Computed values

Formula; Symmetry; Theory; Calculated direct band gap [eV]; Crystallographic density D_x [g cm⁻³]; Signed distance to the hull of all other phases (positive above) [meV per atom]; observed
CsRaLaMoO6; F-43m; HSE; 3.30; 7.03; 114; -
Al2SiO5; Pmmn; HSE; 7.21; 3.63; 41; "Al2SiO5 (Pnma): band gap 9.1 eV (single crystal, XPS valence edge plus core-level electron energy loss onset); Al2SiO5 (andalusite, Pnnm): density 3.14 g/cm³ (293 K)"